Computed values

Formula; Space group; System; Method; Remark; Result; observed
monoclinic MgHfNbC; P2/m, monoclinic; 1 + 1 superlattice; DFT-HSE06; -; mean atomic volume 16.9 A^3/atom; -
fluorite CeO2; -; -; DFT-r2SCAN; -; E_form -3.72 eV per atom; formation enthalpy = -1088.7 kJ/mol (298 K)
tetragonal HfZrTi2Ge2; P4mm, tetragonal; 1 + 1 superlattice; rSCAN; doubtful: it includes the strain energy of another functional's geometry; E_form -0.78 eV per atom; -
tetragonal LaRh2Si2O; I4/mmm, tetragonal; -; SevenNet-l3i5 (machine-learned potential); -; bulk modulus 155 GPa; -
orthorhombic Pt2Ag5Au5; Pmmm, orthorhombic; 1 + 1 superlattice; PET-MAD-S 1.6 (machine-learned potential); -; "G_VRH 30.06 GPa; Young's modulus (Voigt–Reuss–Hill average) 83.16 GPa; Hill-averaged Poisson ratio 0.383; polycrystalline longitudinal elastic wave velocity v_l 3.204 km/s; speed of sound (shear waves, polycrystal) 1.395 km/s; θ_D^el 181.9 K"; -
orthorhombic La2NiPtGe4; Amm2, orthorhombic; 1 + 1 superlattice; SevenNet-l3i5 (machine-learned potential); -; E_form -0.88 eV per atom; -
PdSn; Pnma; -; DFT-r2SCAN; -; mean atomic volume 19.5 A^3/atom; volume = 18.74 Å³/atom (diffraction)
monoclinic KInSb; C2/m, monoclinic; -; PET-OMAD-S (machine-learned potential); -; E_form -0.36 eV per atom; -
SrLiP; P-6m2; -; PET-OMat-S (machine-learned potential); -; "G_VRH 27.64 GPa; Young's modulus (Voigt–Reuss–Hill average) 67.81 GPa; C11 94.03 GPa; C12 26.99 GPa; C13 11.21 GPa; C33 87.42 GPa"; -
tetragonal ZrSnSi2O8; I-4, tetragonal; 1 + 1 superlattice; DFT-r2SCAN; -; mean atomic volume 9.8 A^3/atom; -
tetragonal Ti4CrMoCo2; P4/mmm, tetragonal; 1 + 1 superlattice; DFT-PBEsol; -; magnetic moment 0.04 μB/atom; -
2H delafossite AgAlO2; -; -; DFT-HSE06; -; mean atomic volume 11.0 A^3/atom; volume = 11.09 Å³/atom (diffraction)